DFT results

According to r2SCAN, ThCu5Al7 in Imm2 has an enthalpy of formation of -0.34 eV per atom. At the the study of adsorption in HSE06 (starting from r2SCAN+rVV10's structures) level, ordered InAs0.75P0.25(102) surface in I-42m, no. 121 shows a HSE06 adsorption energy of O of 1.06 eV, a HSE06 adsorption energy of S of 0.35 eV and a HSE06 adsorption energy of O relative to that of S of 0.71 eV. According to r2SCAN+U, the (110) surface of FeTiTaO6 in P42nm has an energy change upon CO adsorption on a metal or metalloid ion of -0.62 eV. At the HSE06 level, double perovskite La2O6TiZn shows a cell volume per atom of 12.3 Å3/atom. In the lab, it shows a volume of 12.33 Å³/atom (diffraction).